{"compound": "tetragonal Hg2SeTe", "space_group": "I-42d", "method": "PBEsol", "mean atomic volume [Å^3/atom]": 31.6}
{"compound": "fct CoPt", "lab value": "volume = 13.34 Å³/atom (diffraction)", "method": "r²SCAN", "mean atomic volume [Å^3/atom]": 13.4}